Computed values

Al1 In1 O6 Sc2 (space group R3, rhombohedral); SevenNet-l3i5 (machine-learned potential); shear modulus (Hill average) 80.24 GPa; Young's modulus (Hill average) 208.3 GPa; elastic constant C11 306.5 GPa; elastic constant C12 141.8 GPa; elastic constant C13 105.9 GPa; elastic constant C33 243.5 GPa
Al2 Ga1 P3 (space group I-4m2, tetragonal); GFN1-xTB (tight binding); shear modulus (Hill average) 36.97 GPa; Young's modulus (Hill average) 93.66 GPa; elastic constant C11 123.4 GPa; elastic constant C12 28.13 GPa; elastic constant C13 49.90 GPa; elastic constant C33 99.63 GPa
tantalum(IV) carbide (space group P6_3mc, hexagonal); PET-OMat-S (machine-learned potential); shear modulus (Hill average) 55.33 GPa; Young's modulus (Hill average) 153.0 GPa; elastic constant C11 295.7 GPa; elastic constant C12 184.3 GPa; elastic constant C13 181.0 GPa; elastic constant C33 272.3 GPa [lab value: TaC (Fm-3m): shear modulus = 216 GPa (room-temperature experiment of Brown et al. 1966), Young's modulus = 540 GPa]
NaCl-type lithium bromide; r2SCAN meta-GGA; shear modulus (Hill average) 18.79 GPa; Young's modulus (Hill average) 46.12 GPa; elastic constant C11 49.90 GPa; elastic constant C12 17.38 GPa; elastic constant C44 20.69 GPa [lab value: shear modulus = 14.7 GPa (rock salt, 300 K, Hill average of single-crystal elastic constants, ultrasonic pulse), Young's modulus = 37.67 GPa (NaCl structure, polycrystal, 298 K, Voigt-Reuss-Hill average of single-crystal constants, from single-crystal elastic constants), C11 = 39.2 GPa (NaCl type, single crystal, 300 K, adiabatic), C12 = 18.8 GPa (rock salt, single crystal), C44 = 19.1 GPa (rock salt, single crystal)]
MoWO5 (space group Amm2); PET-OMAD-S (machine-learned potential); shear modulus (Hill average) 76.32 GPa; Young's modulus (Hill average) 205.9 GPa
ordered ZnSe0.5Te0.5 (space group P3m1, trigonal); PET-OMat-S (machine-learned potential); shear modulus (Hill average) 22.56 GPa; Young's modulus (Hill average) 58.28 GPa; elastic constant C11 79.09 GPa; elastic constant C12 35.64 GPa; elastic constant C13 23.86 GPa; elastic constant C33 94.58 GPa
Co2 Ni1 Sn6 (space group P-3m1, trigonal); SevenNet-0 (machine-learned potential); shear modulus (Hill average) 21.57 GPa; Young's modulus (Hill average) 59.96 GPa; elastic constant C11 118.6 GPa; elastic constant C12 75.29 GPa; elastic constant C13 78.49 GPa; elastic constant C33 113.5 GPa
cadmium dichloride (space group R-3m, rhombohedral); r²SCAN+rVV10; shear modulus (Hill average) 11.69 GPa; Young's modulus (Hill average) 30.14 GPa; elastic constant C11 59.97 GPa; elastic constant C12 23.21 GPa; elastic constant C13 12.33 GPa